Ir4N [Pm-3m] was studied in PBEsol, where its formation energy equals 0.78 eV per atom.

Within SevenNet-l3i5+D3(BJ) (machine-learned potential), In$_2$PbZrO$_6$ [R3, rhombohedral] is found to have a lowest optical phonon frequency at Γ (imaginary shown as negative) of 79.70 cm^-1.

Within r2SCAN+D3(BJ), Sn3S3Se2Te [P3m1] is found to have a density of 5.333 g/cm^3, an average nearest-neighbor distance ⟨d$_{NN}$⟩ of 2.669 Å, a cell length a of 3.779 Å, a lattice constant c of 18.57 Å and a mean first-shell distance ⟨R⟩ for the Sn site of 2.644 Å.

ZnIn$_5$ [Cmmm, orthorhombic] was studied in optB88-vdW (remark: doubtful: it includes the strain energy of another functional's geometry), where its formation energy equals 0.07 eV per atom.

NbPd$_2$ [Immm, orthorhombic] (at a pressure of 6 GPa) was studied in HSE12s, where its computed band gap equals 0.00 eV.

C$_{14}$H$_{14}$N$_4$O$_4$ [P$\bar{1}$, triclinic] ((001) plane strained biaxially by +3%) was studied in HSE06+D3(BJ), where its computed band gap equals 3.09 eV.

LiInGeS$_4$ [I$\bar{4}$, tetragonal] was studied in PBEsol+D3, where its CBM effective mass equals 0.35 m_0.

NbAg$_7$ [Fm$\bar{3}$m, cubic] was studied in WC, where its volume per atom equals 17.0 Å^3/atom.

cubic FeBiO$_3$ was studied in HSE06 (remark: not the ground state), where its largest local spin magnetic moment μ$_{spin}$ equals 4.061 μ_B. As measured, FeBiO3 (R3c) has an ordered moment of 3.9 μB (for Fe, give or take 0.2, including the spin that spreads onto neighbouring oxygen, at 5 K, by inelastic neutron scattering, on a single crystal).

Within r2SCAN+SOC, VS$_2$ [P$\bar{6}$m2, hexagonal] is found to have a computed band gap of 0.00 eV.

Within PBEsol, Ca2ZrSnO6 [Pmm2] (remark: doubtful) is found to have a reciprocal of the direction-averaged inverse hole effective mass of 1.593 m_0.

Within PBEsol+SOC, EuAgAl$_3$ [I4mm, tetragonal] is found to have a D(E) averaged from about 0.2 eV below to about 0.2 eV above E$_F$ of 1.298 states/eV per atom, a largest local spin magnetic moment μ$_{spin}$ of 6.449 μ_B and a largest absolute orbital contribution to an atom's magnetic moment of 0.483 μ_B.